Calculations on RhCo (space group P-6m2) with LDA yield a magnetization M of 1.14 μB per atom.
With r2SCAN, we obtain for V_Al (q = 0) in w-AlN (periodic cell with 36 atoms) an average nearest-neighbor outward relaxation at the defect site of 0.187 Å and a largest host-atom relaxation distance of 0.189 Å.
Calculations on Ta_Hf in a sheet of WHfSTe3 (25% Ta-doped) with PBEsol yield an electronic density of states near the Fermi level (within about 0.4 eV) of 0.524 states/eV per atom.
Calculations on Bi_Se in trigonal MoSeTe (space group P-3m1, No. 164) (substitution level 1/8) with PET-OMAD-S+D3(BJ) (machine-learned potential) yield an energy of substitution of 1.58 eV.
Calculations on the (010) monoclinic Li3Al2GaO6 surface (space group C2/m, No. 12) (film 8.5 angstroms in thickness) with PBE yield an ionisation energy of 6.01 eV.
With PBEsol, we obtain for hexagonal HfMn2 (space group P63/mmc, No. 194) a heat of formation of -0.30 eV atom⁻¹. As measured, HfMn2 (P63/mmc) has a formation enthalpy of -60.9 kJ/mol (powder, high-temperature direct synthesis calorimetry).
Calculations on the (001) rock salt LaSe surface (film 18.3 angstroms in thickness) with PET-OMAD-S (machine-learned potential) yield a surface formation energy of 0.46 J/m^2.
Calculations on the (010) orthorhombic VCoSi surface (space group Pnma, No. 62) (film 3.5 angstroms in thickness) with PBE yield a workfunction of 4.65 eV.
Calculations on the (11-20) surface of TlBiSeTe (space group R3m) (8.7 Å film) with LDA yield an average nearest-neighbor distance of 2.832 Å, a z_max − z_min of the slab's atomic positions of 6.534 Å and a minimum atomic pair distance r_min of 2.699 Å.
Calculations on a neutral Se vacancy in a sheet of InGaSSe (36-atom cell, from the pure elements) with vdW-DF-C09 (remark: doubtful: it includes the strain energy of another functional's geometry) yield an E_f of 2.81 eV.
With PBEsol, we obtain for tetragonal Ba2Sr2Zr2SnPbO12 (space group P-4m2, No. 115) a heat of formation of -2.73 eV atom⁻¹.
Calculations on orthorhombic Mn3ZnCo2Ga2N2 (space group Fmmm, No. 69) with PBE (remark: doubtful) yield a heat of formation of -0.10 eV atom⁻¹.